| compound | space group | system | functional | result | experiment |
|---|---|---|---|---|---|
| InSc2Y2N5 | R3m | neutral scandium-on-yttrium antisite defect (site 2 of 2), calculated in a cell of 30 atoms | HSEsol | calculated widest gap near the Fermi level 1.522 eV; calculated gap between filled and empty levels 1.522 eV | - |
| Zn2CdS3 | P3m1 | neutral sulfur-site vacancy (site 4 of 6), calculated in a cell of 36 atoms | PBE0@PBE | calculated widest gap near the Fermi level 2.980 eV; calculated gap between filled and empty levels 2.980 eV | - |
| LiO | P-62m | Cl substituting for O (site 2 of 2), 1 in 18 | HSE06 | calculated widest gap near the Fermi level 3.514 eV; calculated gap between filled and empty levels 0.000 eV; net spin moment of the cell 1 μB; largest spin moment on one atom 0.087 μB | undoped LiO (P63/mmc): optical gap 3.0 eV (powder, 295 K, UV/Vis diffuse reflectance) |
| ScAlN2 | Cm | - | PBEsol | calculated widest gap near the Fermi level 3.148 eV; calculated gap between filled and empty levels 3.148 eV | - |